DFT results

Within Stillinger-Weber (force field), a 2D sheet of WS2 (+1.5% uniaxial strain along a shortest lattice vector) (remark: without LO-TO splitting) is found to have a highest phonon wavenumber at q = 0 (without LO–TO splitting) of 486 cm⁻¹.
Within GGA-PBEsol, ordered In0.5Ga0.5N [Pmc21] (-1.5% uniaxial strain along [010]) (remark: without LO-TO splitting) is found to have a highest phonon wavenumber at q = 0 (without LO–TO splitting) of 651 cm⁻¹.
Within GGA-PBE, ZnCdCaS3 [P3m1] (+2% biaxial strain in the (0001) plane) (remark: without LO-TO splitting) is found to have a highest phonon wavenumber at q = 0 (without LO–TO splitting) of 321 cm⁻¹.
Within CHGNet 0.3.0+D3(BJ) (machine-learned potential), rhombohedral TiBaO3 (-1.6% biaxial strain in the (10-10) plane) (remark: without LO-TO splitting) is found to have a highest phonon wavenumber at q = 0 (without LO–TO splitting) of 543 cm⁻¹. In experiments on unstrained TiBaO3 (R3m), the highest zone-centre phonon is 522 cm⁻¹ (single crystal, Raman scattering).
A sheet of GeO (on the lattice of NiO) was studied in GGA-PBEsol (remark: without LO-TO splitting), where its highest phonon wavenumber at q = 0 (without LO–TO splitting) equals 502 cm⁻¹.
Within MACE-MPA-0 (machine-learned potential), anatase TiO2 (remark: without LO-TO splitting) is found to have a highest phonon wavenumber at q = 0 (without LO–TO splitting) of 550 cm⁻¹. Experiment gives it a highest zone-centre phonon of 639 cm⁻¹ (anatase, powder, Raman).
A 2D sheet of Bi2S3 (+2.4% biaxial strain in its plane) was studied in SevenNet-0 (machine-learned potential) (remark: without LO-TO splitting), where its highest phonon wavenumber at q = 0 (without LO–TO splitting) equals 234 cm⁻¹.
Al3NiCo [R3m] was studied in PET-OMat-S (machine-learned potential) (remark: without LO-TO splitting), where its highest phonon wavenumber at q = 0 (without LO–TO splitting) equals 366 cm⁻¹.